Li2ZnTi3O8 (space group P213), -0.8% biaxial strain in the (001) plane by DFT (r2SCAN) -> εs 28.2 [lab value: unstrained Li2ZnTi3O8 (alloy, P4332): static permittivity 25.6 (microwave dielectric measurement)]